Simulation summary

[r²SCAN+rVV10] Na3Bi2USe6 [C2/m]: mean atomic volume = 26.6 Å^3/atom
[r²SCAN+rVV10] NaCl-type gadolinium arsenide: mean atomic volume = 25.2 Å^3/atom [lab value: volume = 25.08 Å³/atom (diffraction)]
[r2SCAN] Pr₂HfS₅ [No. 62]: mean atomic volume = 21.7 Å^3/atom
[r²SCAN+rVV10] Cs₃LaHo₂Se₆ [No. 12]: mean atomic volume = 32.9 Å^3/atom
[r²SCAN+U] Fr₂CeAgBr₆ [No. 225]: mean atomic volume = 38.0 Å^3/atom
[r2SCAN] Hf4Zn3Ga [Pmm2]: mean atomic volume = 18.2 Å^3/atom
[r²SCAN+rVV10] Bi₂Po₂S [No. 166]: mean atomic volume = 33.0 Å^3/atom
[r²SCAN+rVV10] C₁₆H₁₄CoN₂O₅ [No. 2]: mean atomic volume = 9.3 Å^3/atom
[r2SCAN] Sr₂BiMnS₅ [No. 36]: mean atomic volume = 24.6 Å^3/atom
[r2SCAN] Sc3Zr3CuTe2 [P-62m]: mean atomic volume = 21.3 Å^3/atom
[r²SCAN+rVV10] LiAg2BrCl2 [Cmc21]: mean atomic volume = 23.7 Å^3/atom
[r2SCAN] Sc₂Ga₅Al [No. 55]: mean atomic volume = 16.9 Å^3/atom